Calculated properties

Compound  Symmetry  System  Method  Remark  Result  observed
trigonal Ga3AsSb2(11-20) surface  P3m1  4.2-Å-thick slab  GGA-PBEsol  -  surface energy 0.5 J/m²  -
gallium arsenide(110) surface  -  8.2-Å-thick slab  PBEsol+D3(BJ)+SOC  -  calculated smallest direct gap 1.136 eV  bulk GaAs (zincblende, F-43m): band gap 1.42 eV (300 K, spectroscopic ellipsometry)
trigonal Sn2Si3GeC4  P3m1  -  SevenNet-0 (machine-learned potential)  -  shear modulus (Hill average) 30.53 GPa; Young's modulus (Hill average) 83.32 GPa; elastic constant C11 204.3 GPa; elastic constant C12 80.07 GPa; elastic constant C13 57.36 GPa; elastic constant C33 144.3 GPa  -
tetragonal ordered Sn0.5Si0.5O2  P-42_1m  neutral tin-on-silicon antisite defect (SnSi), 24-atom simulation cell, with respect to the elemental phases  GGA-PBE  doubtful: it includes the strain energy of another functional's geometry  formation energy 4.6 eV  -
rhombohedral Sb  R-3m  (10-11) surface, 10.8 Å film  LDA  doubtful  work function 4.7 eV  Sb (R-3m): work function 4.55 eV (polycrystal, preferred literature value)
gamma-stannous fluoride(001) surface  P4_12_12  8.2-Å-thick slab  PBE0@PBE  -  calculated band gap 5.3 eV  -
In6PAs5  P1  neutral P-on-As antisite (site 1 of 5), 24-atom cell, from the pure elements  r²SCAN  -  formation energy 0.1 eV  -
TiVO4  Cmmm  -  AM05  -  net magnetic moment 0.2 μB per atom  -